{"formula": "orthorhombic Ba2MoO5 (barium molybdenum oxide)", "sg": "Pna21", "case": "(010) face, against: GaAs", "xc": "HSE06, as a correction to r²SCAN+U", "remark": "about 1.0 eV more on a face of like energy", "ionization energy (HSE06) [eV]": 4.75, "depth of the HSE06 conduction band minimum below the vacuum level [eV]": 0.61}
{"formula": "Cu4Hf3O8", "sg": "R-3m", "xc": "r2SCAN meta-GGA", "E_form [eV per atom]": -2.29}
{"formula": "cubic Ag3TaO4 (silver tantalum oxide)", "sg": "I-43m", "case": "(100) face", "xc": "r2SCAN meta-GGA", "remark": "perhaps lowered by a distortion", "E_surf [J/m²]": 0.60}
{"formula": "tetragonal Ti-Tc-Fe compound Ti2TcFe(101) slab", "sg": "P4/mmm", "xc": "r2SCAN meta-GGA", "vacuum work function [eV]": 3.27}
{"formula": "rhombohedral MgCdTeSe", "sg": "R3m", "xc": "r²SCAN+rVV10", "volume [Å3/atom]": 30.4}
{"formula": "orthorhombic LaYSe3 (lanthanum yttrium selenide)", "sg": "Pnma", "case": "(111) face", "xc": "r²SCAN+rVV10", "E_surf [J/m²]": 0.86}
{"formula": "tetragonal PbLu4Se3 (lead lutetium selenide)", "sg": "I4/mmm", "xc": "r²SCAN+rVV10", "crystallographic density D_x [g/cc]": 10.01, "cohesive energy [eV per atom]": 5.22, "electronic DOS g(E_F) [per eV per atom]": 0.31}
{"formula": "FeBe", "sg": "P4/mmm", "case": "(101) surface", "xc": "r2SCAN meta-GGA", "vacuum work function [eV]": 5.04}
{"formula": "In2ZrN2", "sg": "P-3m1", "xc": "r2SCAN meta-GGA", "magnetization M [μ_B/atom]": 0.00}
{"formula": "LuAlF6", "sg": "R-3", "xc": "r2SCAN meta-GGA", "volume [Å3/atom]": 14.1}
{"formula": "tetragonal Ag3Mg7Al2Te12 (silver magnesium aluminum telluride)", "sg": "I-42m", "xc": "r2SCAN meta-GGA", "volume [Å3/atom]": 32.6}
{"formula": "YZrBi", "sg": "I4/mmm", "xc": "r²SCAN+rVV10", "crystallographic density D_x [g/cc]": 8.20, "formation energy ΔE_cp relative to the most competing phases [meV atom⁻¹]": 53, "cohesive energy [eV per atom]": 5.00, "electronic DOS g(E_F) [per eV per atom]": 0.80}
{"formula": "monoclinic TaIO5", "sg": "Pm", "xc": "r2SCAN meta-GGA", "modulus of rigidity [GPa]": 41, "Young modulus [GPa]": 107}
{"formula": "monoclinic ScAl3N4 (scandium aluminum nitride)", "sg": "Cm", "xc": "r2SCAN meta-GGA", "volume [Å3/atom]": 11.3}
{"formula": "trigonal Ca2LaBi2OSe5", "sg": "P3m1", "xc": "r²SCAN+rVV10", "crystallographic density D_x [g/cc]": 6.04, "formation energy ΔE_cp relative to the most competing phases [meV atom⁻¹]": 149, "cohesive energy [eV per atom]": 4.37, "electronic DOS g(E_F) [per eV per atom]": 0.42}
{"formula": "orthorhombic CaAcGe3 (calcium actinium germanide)", "sg": "Cmcm", "xc": "r2SCAN meta-GGA", "E_form [eV per atom]": -0.70}
{"formula": "cubic La3PbC (lanthanum lead carbide)", "sg": "Pm-3m", "xc": "r²SCAN+rVV10", "E_form [eV per atom]": -0.58}
{"formula": "TlCdCl3", "sg": "Pnma", "xc": "r²SCAN+rVV10", "volume [Å3/atom]": 26.5, "experimental value": "volume 26.44 Å³/atom (diffraction)"}
{"formula": "monoclinic TaAsO5", "sg": "C2", "xc": "r2SCAN meta-GGA", "E_form [eV per atom]": -2.21}
{"formula": "hexagonal SiO2 (silicon dioxide)", "sg": "P6222", "xc": "PET-MAD corrected by r²SCAN, by classical dynamics", "remark": "an upper limit", "log10 of the O tracer diffusion coefficient (or its upper bound) at 1200 K with 2% O vacancies, from MD with a DFT-corrected potential [cm²/s]": -8.00, "log O-ion conductivity (or upper bound) at 1200 K with 2% O vacancies [log₁₀ of S/cm]": -2.51}
{"formula": "monoclinic Ca4Ta2O9 (calcium tantalum oxide)", "sg": "P21/c", "case": "pH: 7", "xc": "a Pourbaix diagram (r²SCAN, with tabulated energies of ions and oxides)", "Pourbaix decomposition energy at pH 7 and 1.23 V [eV per atom]": 0.22, "fraction of atoms, not counting oxygen and hydrogen, that pass into solution or the gas phase at pH 7 and a potential of 1.23 V [%]": 58, "volume ratio of oxygen-containing solid products to the parent phase at pH 7 and 1.23 V": 0.5}
{"formula": "orthorhombic Cs4Mg3As2S2", "sg": "Cccm", "xc": "HSE06+D3", "volume [Å3/atom]": 30.2}
{"formula": "orthorhombic Be2GaPN4", "sg": "Pmn21", "case": "Na-on-Be substitution", "xc": "the study of a defect (r²SCAN, against HSE06's band edges, with one trapped carrier's self-interaction removed)", "energy of formation of the defect with the Fermi energy at the gap centre, in the growth limit that favours it [eV]": 2.47}
{"formula": "CoGaGe", "sg": "Pnma", "xc": "r2SCAN meta-GGA", "crystallographic density D_x [g/cc]": 8.20, "formation energy ΔE_cp relative to the most competing phases [meV atom⁻¹]": 135, "cohesive energy [eV per atom]": 3.82, "electronic DOS g(E_F) [per eV per atom]": 0.39}